Simulation summary

Calculations on cubic Rh5PdSe8 (F-43m) with r2SCAN yield a minimum Rh–Se interatomic distance of 2.40 Å and a minimum Pd–Se interatomic distance of 2.44 Å. Calculations on hexagonal FeNiTe3 (P-6c2) with r2SCAN + spin-orbit coupling yield a μ_orb of Ni (spins ∥ a) of -0.007 μB, a μ_orb of Fe (spins ∥ a) of 0.103 μB, a μ_orb of Te (spins ∥ a) of -0.005 μB, a mL(Ni) with spins along the c direction of 0.001 μB, a mL(Fe) with spins along the c direction of 0.119 μB and a mL(Te) with spins along the c direction of -0.001 μB. With r2SCAN+rVV10, we obtain for tetragonal Bi4CuRh3Sr2 (P-4m2) an E_f of -0.41 eV atom⁻¹. With r2SCAN+U, we obtain for Ca4Ni3CoSi8O24 (P2) an elastic stiffness C11 of 242 GPa, an elastic stiffness C12 of 67.2 GPa, an elastic stiffness C13 of 82.3 GPa, an elastic stiffness C22 of 185 GPa, an elastic stiffness C23 of 93.9 GPa and an elastic stiffness C33 of 238 GPa. With r2SCAN, we obtain for hexagonal VAuS2 (P63/mmc) an electron effective mass in the ab plane of 0.71 m₀ and an electron effective mass along c of 0.22 m₀. With r2SCAN, we obtain for monoclinic Sc6CO5 (C2/m) an optical reflectivity R at 450 nm of 31 %, an optical reflectivity R at 550 nm of 76 %, an optical reflectivity R at 633 nm of 84 % and an optical reflectivity R at 650 nm of 85 %. With r2SCAN, we obtain for the Mössbauer hyperfine parameters of 121Sb in tetragonal SnZr2Sb2 (P4/mbm) a Sb Mössbauer shift δ (w.r.t. InSb) of 0.65 mm/s, an e²qQ for Sb of -4.76 mm/s, a Vzz(Sb) of 10.9 ×10²¹ V/m² and a quadrupole asymmetry parameter for antimony of 0.24. With r2SCAN, we obtain for hexagonal GaPtMn (P63/mmc) a V/N of 15.1 Å3/atom. When it is measured, the volume is 15.08 Å³/atom (diffraction). Calculations on BiAlO3 (R3m) with r2SCAN yield a Bader partial charge averaged over Bi sites of 1.95 e, a Bader partial charge averaged over Al sites of 2.60 e and a Bader partial charge averaged over O sites of -1.52 e. Calculations on CrMn2Ir (P4/mmm) with r2SCAN yield a real part of the dielectric function at 633 nm of 7.3 and an imaginary part of the dielectric constant at a wavelength of 633 nm of 21. With r2SCAN, we obtain for hexagonal In2Ag3Ba (P6/mmm) a ħω_p of 4.72 eV, an rms Fermi velocity ⟨v_F²⟩^(1/2) of 5.93 ×10⁵ m/s, an electrical resistivity times electron MFP of 14.9 ×10⁻¹⁶ Ω m², a minimum plasma energy ħω_p of 4.07 eV, a maximum plasma frequency of 5.80 eV and a resistivity–mean free path product along the best axis of 11.3 ×10⁻¹⁶ Ω m². Calculations on RbCd4As3 (R-3m) with r2SCAN+rVV10 yield a PDOS(EF) of cadmium 4d orbitals per eV per atom of Cd of 0.001, a PDOS(EF) of arsenic 4s orbitals per eV per atom of As of 0.00 and a PDOS(EF) of arsenic 4p orbitals per eV per atom of As of 0.029. Calculations on orthorhombic Rh6Cr5As (Immm) with r2SCAN yield an elastic stiffness C44 of 138 GPa, an elastic stiffness C55 of 130 GPa and an elastic stiffness C66 of 140 GPa. With r2SCAN+rVV10, we obtain for monoclinic FrH4I3 (C2/m) a 1s orbital population per H atom (occupied states) of 1.0, a DOS-weighted average of E − E_VBM over occupied H 1s states of -4.96 eV, a 5p orbital population per I atom (occupied states) of 5.2 and a DOS-weighted average of E − E_VBM over occupied I 5p states of -1.40 eV. With r2SCAN, we obtain for Sc2CuGa (Fm-3m) a Bader partial charge averaged over Sc sites of 1.48 e, a Bader partial charge averaged over Cu sites of -1.26 e and a Bader partial charge averaged over Ga sites of -1.69 e. Calculations on tetragonal Sr2Fr3F7 (I4/mmm) with r2SCAN + spin-orbit coupling yield a SOC-corrected r2SCAN band gap of 6.03 eV.